GaAlB2P4 (Amm2), (001) in-plane biaxial strain of -3%, no out-of-plane cell relaxation | DFT-PBEsol | E_strain: 24.71 meV/atom | average in-plane stress (σxx + σyy)/2 (tensile > 0): -8.929 GPa
VFeF6 (R-3) | DFT-r2SCAN (remark: doubtful: the run may have ended in a false, metastable or unconverged electronic or spin state; without LO-TO splitting) | highest phonon wavenumber at q = 0 (without LO–TO splitting): 570 cm^-1
FrKCl2 (R-3m) | DFT-HSE06 | mean atomic volume: 38.7 Å³ per atom
CdHg2ZnTe2S2 (Cm) | DFT-HSE06 | ΔHf: -0.44 eV/atom
RbLiWO4 (I-4), uniaxial strain ε = -2.4% along [001] | DFT-PBEsol | E_strain: 0.658 meV/atom | tension-positive uniaxial stress: -0.497 GPa
Cr2Ta2C3 (C2/m), +3% biaxial strain in the (010) plane | DFT-PBEsol | mean atomic volume: 11.1 Å³ per atom
Be2TeO (Cm) | DFT-PBEsol | electron effective mass: 0.84 mₑ
W2SnSe3S2Te (Cm) | optB88-vdW | mean atomic volume: 24.3 Å³ per atom
CaFeOS (P2_1) | DFT-HSE06 | computed energy band gap: 3.02 eV; vs experimental value: CaFeOS (polar hexagonal layered, CaZnOS type, P63mc): band gap = 1.43 eV (powder, diffuse reflectance UV-visible spectroscopy)
L10 VPt, +1.5% biaxial strain parallel to (100) | vdW-DF2 | computed energy band gap: 0.00 eV
ZrSc3Au4 (I4mm) | MACE-MPA-0 (machine-learned potential) | Debye temperature (elastic): 228.3 K
RbMgH2F (P4/mmm), uniaxial strain ε = +1.5% along [110] | DFT (LDA) | mean atomic volume: 12.9 Å³ per atom